First-principles data

When LiF (space group Fm-3m) is calculated with optB88-vdW, the bulk elastic modulus is 72 GPa. Measurements on it find a bulk modulus of 69.8 GPa (rocksalt, low-temperature limit).
When KPb$_2$Cl$_5$ (space group P2$_1$/c, no. 14) is calculated with optB86b-vdW (remark: it relaxed far from the starting structure), the unit cell dimension a is 8.827 Å, the b-axis lattice constant is 7.892 Å, the unit-cell parameter c is 12.455 Å and the β is 90.03 deg.
We ran DFT-PBE on K$_2$EuSiSe$_5$ (space group P2$_1$/c, no. 14) and found that its formation energy per atom is -1.1 eV/atom.
When hexagonal La$_2$O$_2$S (based on the r2SCAN crystal structure) is calculated with G0W0@r2SCAN, plus r2SCAN's shift by spin-orbit coupling, the computed electronic band gap is 4.6 eV.
We ran revTPSS on CsCl-type IrAl and found that its unit cell dimension a is 2.988 Å. Experiment gives IrAl (Pm-3m) a = 2.987 Å (B2, Ir-rich, nominal 49 at.% Al, powder metallurgy alloy, XRD).
We ran MS2 on monoclinic CrCl$_3$ and found that its net magnetization is 0.8 μB/atom. Measurements on CrCl3 (R-3) find a saturation moment per atom of 0.72 μB (in a saturating field, magnetometry).
When α-Cr is calculated with r2SCAN+D4, the shear modulus of a randomly oriented polycrystal is 125 GPa, the effective isotropic Young modulus Y is 273 GPa, the isotropic Poisson ratio ν is 0.0898, the elastic stiffness c11 is 316 GPa, the elastic stiffness c12 is 8.8 GPa and the elastic stiffness c13 is 8.8 GPa. As measured, it has a shear modulus of 115.4 GPa, a Young's modulus of 289 GPa (293 K), a Poisson's ratio of 0.21 (polycrystal, 295 K), a C11 of 339.8 GPa (bcc, 298 K) and a C12 of 67.8 GPa (single crystal, 293 K).
We ran RPBE on Tl3CuNb2Se12 (space group P21/c) (remark: it relaxed far from the starting structure) and found that its V/N is 39 A^3/atom. In the lab, it shows a volume of 26.09 Å³/atom (175 K, diffraction).
We ran DFT-r2SCAN on α-NaSbS$_2$ and found that its V/N is 24 A^3/atom. In the lab, NaSbS2 (P-1) shows a volume of 23.95 Å³/atom (diffraction).
We ran r2SCAN, corrected for spin-orbit coupling on AsSeI (space group P2$_1$/c, no. 14) and found that its formation energy per atom is -0.2 eV/atom.
When fergusonite LaNbO4 (space group C2/c) is calculated with HSE06+D3, the V/N is 13 A^3/atom. Experiment gives LaNbO4 (C2/c) a volume of 13.95 Å³/atom (diffraction).
We ran r2SCANh on Rh$_2$VSn (space group I4/mmm, no. 139) (remark: in its own antiferromagnetic order) and found that its net magnetization is 0.0 μB/atom.
We ran r2SCAN+rVV10 on perovskite KCuF$_3$ (space group I4/mcm, no. 140) (remark: without LO-TO splitting) and found that its top zone-centre optical mode is 502 cm-1.
When GdAlO$_3$ perovskite (space group Pnma, no. 62) is calculated with DFT-PBEsol (remark: of the electrons alone, at long wavelengths, on the crystal relaxed again in that), the refractive index (RI) is 2.14 and the optical anisotropy Δn is 0.0343.
We ran r2SCAN+D4 on MnV2O4 (space group Fd-3m) and found that its V/N is 11 A^3/atom. As measured, it has a volume of 11.04 Å³/atom (diffraction).
We ran HSE06+D3 on wurtzite AlN (space group P63mc) (remark: the highest of several in any direction) and found that its LO(Γ) frequency is 953 cm-1. When it is measured, the zone-centre LO phonon is 916 cm⁻¹.
When nine-layer rhombohedral BaRuO$_3$ is calculated with PBE0, the V/N is 14 A^3/atom. Experimentally, it has a volume of 13.78 Å³/atom (diffraction).
We ran PBE0 on FeOCl (space group Pmmn) (on the r2SCAN+U+rVV10 structure) and found that its computed minimum direct band gap is 3.70 eV.
When rock-salt KF is calculated with r2SCANh, the V/N is 19 A^3/atom. As measured, KF (Fm-3m) has a volume of 19.11 Å³/atom (diffraction).
We ran B3LYP on Cr$_2$N (space group P$\bar{3}$1m, no. 162) and found that its computed electronic band gap is 0.0 eV. Measurements on it find a band gap of 0 eV (metallic, no gap).
When Ni$_3$S$_2$ (space group R32, no. 155) is calculated with DFT-r2SCAN, the energy of cohesion is 4.41 eV/atom. In experiments on it, the cohesive energy is 4.3 eV per atom.
When chalcopyrite MnGeP$_2$ is calculated with HSEsol, the formation energy per atom is -0.3 eV/atom.
We ran B3LYP on alpha-Mn$_3$O$_4$ and found that its NAC-corrected ω$_{max}$ at Γ is 702 cm-1.
When CdIn2S4 (space group Fd-3m) is calculated with BLYP, the V/N is 25 A^3/atom. Measurements on CdIn2S4 (Fd-3m) find a volume of 22.48 Å³/atom (diffraction).